Simulation summary

According to MACE-MPA-0 (machine-learned potential), hexagonal SrSnO3 (P63mc, No. 186) has a V/N of 17.3 A^3/atom. When SrSnO3 (Pnma) is measured, the volume is 13.13 Å³/atom (diffraction).
According to DFT (PBEsol), MnP-type PtSi (+1.5% uniaxial strain along [100]) has a V/N of 15.0 A^3/atom. Experiment gives unstrained PtSi (Pnma) a volume of 14.95 Å³/atom (diffraction).
According to DFT (PBEsol), tetragonal TlYTe2 (I4/mcm, No. 140) has a V/N of 32.3 A^3/atom.
At the DFT (PBE) level, orthorhombic NiSi (Pmmn, No. 59) shows a lattice constant a of 3.031 angstrom, a cell length b of 3.279 angstrom, a cell parameter along the c axis of 4.712 angstrom, a density of 6.154 g cm⁻³, an average distance from each atom to its closest neighbor of 2.353 angstrom and a shortest Ni–X distance (X in the first shell) of 2.353 angstrom. Experiment gives it a = 3.027 Å (powder XRD, on the paper's own axes). Experiment gives NiSi (orthorhombic, Pnma) a density of 5.92 g/cm³ (theoretical density).
At the DFT (PBE) level, rhombohedral KO3Br (R3m, No. 160) (+1.6% uniaxial strain along [1-100]) shows an ε_s of 7.0. When unstrained KO3Br (R3m) is measured, the static permittivity is 7.3 (298 K, at 2 MHz).
According to DFT (PBEsol), rhombohedral Fe4O3S3 (R32, No. 155) (remark: not the ground state) has a mean density of states in a window of roughly ±0.2 eV centred on E_F of 0.863 states/eV per atom, a spin polarization P close to the Fermi level of -7.77 % and a max. atomic spin moment m_s of 3.218 Bohr magnetons.
According to r2SCAN+D3(BJ), H2SeO3 (P1) has a lattice constant a of 4.504 angstrom, a cell length b of 5.058 angstrom, a cell parameter along the c axis of 5.787 angstrom, a density of 3.363 g cm⁻³ and an average distance from each atom to its closest neighbor of 1.213 angstrom. In the lab, H2SeO3 (P212121) shows a density of 3 g/cm³ (288 K).
According to rev-vdW-DF2, a freestanding sheet of ordered SnS0.5Se0.5 (-1.2% uniaxial strain along a shortest lattice vector) has a theoretical direct band gap of 1.102 eV.
At the r2SCAN meta-GGA level, monoclinic SnGa4Se7 (Pc, No. 7) shows a V/N of 27.1 A^3/atom. In the lab, it shows a volume of 26.25 Å³/atom (293 K, diffraction).
At the DFT (PBE) level, rhombohedral ordered In0.5Al0.5P (R3m, No. 160) (+2% biaxial strain in the (0001) plane) shows a lattice constant a of 4.131 angstrom, a cell parameter along the c axis of 78.76 angstrom, a density of 3.489 g cm⁻³, an average distance from each atom to its closest neighbor of 2.458 angstrom, a shortest In–X distance (X in the first shell) of 2.551 angstrom and a first-shell In bond distance (max.) of 2.588 angstrom.
According to MACE-MPA-0 (machine-learned potential), orthorhombic Hf3Zr4Sn (Pmm2, No. 25) (remark: without LO-TO splitting) has an ω_max(Γ) of 123 cm-1.
At the DFT-LDA level, a sheet of Ge4NF4Cl (remark: doubtful) shows an electron affinity of 2.58 eV.
At the PBEsol+D3(BJ) level, cubic K4SnS4 (P-43m, No. 215) (+0.75% biaxial strain in the (001) plane) shows a theoretical direct band gap of 2.020 eV.
According to MACE-MPA-0 (machine-learned potential), A-type Y2O3 (+2% biaxial strain in the (11-20) plane) has a strain energy of 6.328 meV atom⁻¹ and an average in-plane stress (tensile positive) of 3.614 GPa.
At the DFT (PBEsol) level, KYTi2O6 (Amm2) shows an electron effective mass m* of 1.19 mₑ.
According to SCAN, tetragonal ordered MnGa0.5Al0.5In (P4mm, No. 99) (remark: not the ground state) has a mean density of states in a window of roughly ±0.2 eV centred on E_F of 0.427 states/eV per atom, a spin polarization P close to the Fermi level of -25.89 % and a max. atomic spin moment m_s of 3.562 Bohr magnetons.
According to r2SCAN meta-GGA, a freestanding sheet of ordered Zn0.5Cd0.5Cl2 has a theoretical direct band gap of 4.904 eV.
At the optB88-vdW level, tetragonal Fe6PtNi (P4/mmm, No. 123) (-1% biaxial strain in the (001) plane) shows a mean density of states in a window of roughly ±0.2 eV centred on E_F of 0.978 states/eV per atom, a spin polarization P close to the Fermi level of -57.95 % and a max. atomic spin moment m_s of 2.640 Bohr magnetons.
According to DFT (PBEsol), orthorhombic ordered Ga0.2Al0.8As (Imm2, No. 44) has a theoretical direct band gap of 1.381 eV.
According to DFT (PBEsol), orthorhombic ordered Ge0.25Si0.75O2 (Immm, No. 71) (-1.5% biaxial strain in the (010) plane) (remark: without LO-TO splitting) has an ω_max(Γ) of 944 cm-1.
According to DFT-LDA, monoclinic ordered Rb3In0.5Al0.5O3 (Cm, No. 8) has a V/N of 19.1 A^3/atom.
According to HSE06@PBE, NaLiTa2O6 (R3) (-4.5% uniaxial strain along [11-20]) has a theoretical direct band gap of 5.183 eV.
According to non-SCC DFTB (tight binding), beta-tridymite SiO2 (-1% biaxial strain in the (0001) plane) has a strain energy of 3.016 meV atom⁻¹ and an average in-plane stress (tensile positive) of -2.994 GPa.
At the DFT-LDA level, orthorhombic TiWO5 (Pmn21, No. 31) (at 6 GPa) shows a theoretical direct band gap of 0.987 eV.